First-principles data

At the DD-PBE0 level, rhombohedral Na3WO3F3 (R3, No. 146) (+2.4% uniaxial strain along [0001]) shows a calculated band gap E_g of 8.59 eV.
According to HSE12s, CsCl-type iron monosilicide (remark: without LO-TO splitting) has a highest Γ-point phonon frequency of 330 cm⁻¹. In experiments on FeSi (cubic B20, P213), the highest zone-centre phonon is 436 cm⁻¹ (Raman scattering).
According to EAM (force field), hexagonal ZrAu2Al (P63/mmc, No. 194) has a frequency of the lowest Γ-point optical mode (negative values denote imaginary frequencies) of 39.93 cm⁻¹.
At the DFT-HSE06 level, ZrSSe (Pnma) shows a calculated minimum direct band gap of 1.520 eV.
At the DFT-r2SCAN level, monoclinic CsKCd2SPo2 (Cm, No. 8) (+1.2% biaxial strain in the (001) plane) shows a calculated minimum direct band gap of 1.418 eV.
At the DFT-PBEsol level, Nb6Mo4CoRu (I4/mmm) shows an excess enthalpy over a mechanical mixture of P4/mmm Nb3Mo2Co and P4/mmm Nb3Mo2Ru of 8.960 meV per atom, a ν (Hill average) of 0.360, a speed of sound (longitudinal, polycrystalline) of 5.767 km/s, a transverse acoustic velocity v_T in polycrystalline form of 2.695 km/s and a θ_D from the mean sound velocity of 359.7 K.
According to DFT-HSE06, tetragonal La3FeSb (P4mm, No. 99) has an elastic tensor component C33 of 108.9 GPa, an elastic tensor component C44 of 29.87 GPa, a ν (Hill average) of 0.258, a speed of sound (longitudinal, polycrystalline) of 3.490 km/s, a transverse acoustic velocity v_T in polycrystalline form of 1.995 km/s and a θ_D from the mean sound velocity of 215.1 K.
At the DFT (LDA) level, rhombohedral rhodium aluminide (R-3m, No. 166) shows a cell volume per atom of 12.8 Å³ per atom.
At the DFT-PBEsol level, rhombohedral In5Ga2P7 (R3m, No. 160) (remark: without LO-TO splitting) shows a highest Γ-point phonon frequency of 363 cm⁻¹.
At the DFT-r2SCAN level, orthorhombic molybdenum diboride (Pmmn, No. 59) shows a λ_ep of 0.239 and an electron MFP at 300 K of 16.20 nm.
At the OFR2 level, tetragonal In2SbTe (P4/mmm, No. 123) shows an electronic DOS in a window of about ±0.2 eV centered on the Fermi energy of 0.316 states/eV per atom and an average v_F of 10.27 10⁵ m/s.
At the DFT-r2SCAN level, Li2MgCdBiSb (Pmm2) shows a maximum zone-centre phonon frequency ω_max of the modelled cell of 312.9 cm⁻¹ and an excess enthalpy over a mechanical mixture of P-4m2 Li2MgCdBi2 and P-4m2 Li2MgCdSb2 of 2.261 meV per atom.
According to DFT-PBEsol, monoclinic ordered In0.625Al0.375P (Cm, No. 8) has a speed of sound (longitudinal, polycrystalline) of 5.523 km/s, a transverse acoustic velocity v_T in polycrystalline form of 3.019 km/s and a θ_D from the mean sound velocity of 350.6 K.
At the HISS level, orthorhombic ScIrGa2 (Cmcm, No. 63) (at 1.5 GPa) shows a frequency of the lowest Γ-point optical mode (negative values denote imaginary frequencies) of 73.56 cm⁻¹.
At the DFT-PBEsol level, roquesite (copper indium sulfide) shows an average lattice thermal conductivity at 300 K of 11.55 W/mK, a κ_ph(300 K) perpendicular to the c axis of 11.26 W/mK, a lattice thermal conductivity parallel to c (300 K) of 12.12 W/mK and a directionally averaged lattice thermal conductivity at 300 K without isotope scattering of 11.61 W/mK. Measurements on it find a thermal conductivity of 0.037 W/(cm K) (chalcopyrite).
According to DFT-r2SCAN, tetragonal NaMgP (P4/nmm, No. 129) has an average lattice thermal conductivity at 300 K of 2.618 W/mK, a κ_ph(300 K) perpendicular to the c axis of 2.989 W/mK, a lattice thermal conductivity parallel to c (300 K) of 1.875 W/mK and a directionally averaged lattice thermal conductivity at 300 K without isotope scattering of 2.650 W/mK.
At the PBEsol+SOC level, rhombohedral ordered Sn0.4Si0.6 (R-3m, No. 166) (remark: doubtful: it includes the strain energy of another functional's geometry) shows a formation energy from the elements of 0.15 eV/atom.
According to LAK, tetragonal LaScAs (P4/nmm, No. 129) has a formation energy from the elements of -1.07 eV/atom.
According to DFT-PBEsol, monoclinic HgBeS2 (Cm, No. 8) (remark: without LO-TO splitting) has a highest Γ-point phonon frequency of 555 cm⁻¹.
At the DFT (LDA) level, Nb4ZrS9Te (P3m1) (remark: doubtful: it includes the strain energy of another functional's geometry) shows a formation energy from the elements of -1.19 eV/atom.
At the PET-MAD-S 1.6 (machine-learned potential) level, trigonal SnHgS2 (P-3m1, No. 164) shows an elastic tensor component C44 of 0.53 GPa and a ν (Hill average) of 0.325.
At the DFT-PBEsol level, CsInTe2 (I-4m2) (remark: without LO-TO splitting) shows a highest Γ-point phonon frequency of 180 cm⁻¹.
At the AM05 level, Sc2Te3 (R-3c) shows a formation energy from the elements of -1.19 eV/atom.
At the DFT-PBEsol level, cubic nickel ditelluride (Pa-3, No. 205) shows a speed of sound (longitudinal, polycrystalline) of 4.226 km/s, a transverse acoustic velocity v_T in polycrystalline form of 2.219 km/s and a θ_D from the mean sound velocity of 268.0 K.
According to AM05, hexagonal VCoGe (P63/mmc, No. 194) (-1.6% biaxial strain in the (0001) plane) has a cell volume per atom of 11.9 Å³ per atom.
According to DFT-HSE06, scheelite-type HfSiO4 (I41/a) has a calculated band gap E_g of 6.73 eV. In experiments on HfSiO4 (amorphous), the band gap is 6.0 eV.
According to DFT-HSE06, orthorhombic K3H2F (Immm, No. 71) (at 3 GPa) has a calculated minimum direct band gap of 5.297 eV.
At the DFT-HSE06 level, rhombohedral MgSc2C (R-3m, No. 166) shows a θ_D from the mean sound velocity of 494.9 K.
At the DFT-PBEsol level, Cd8S6SeTe (R3m) shows a Hill shear modulus of 16.17 GPa, a Hill Young's modulus E_H of 44.28 GPa, an elastic tensor component C11 of 83.12 GPa, an elastic tensor component C12 of 45.50 GPa, an elastic tensor component C13 of 40.13 GPa and an elastic tensor component C33 of 90.07 GPa.
At the GAM level, CrB-type ScSi (Cmcm) (-3% uniaxial strain along [010], other dimensions held) shows an electronic DOS in a window of about ±0.2 eV centered on the Fermi energy of 0.470 states/eV per atom, an average v_F of 4.925 10⁵ m/s, a ΔE vs. the undeformed cell of 16.17 meV per atom and a uniaxial stress (tension positive) of -10.21 GPa.
According to DFT-PBEsol, monoclinic K2Cd2STe2 (C2/m, No. 12) has a CBM effective mass of 0.18 m₀.
At the G0W0+BSE level, cubic NaAg3TiS4 (P-43m, No. 215) shows an exciton binding energy (lowest direct state) of 0.664 eV.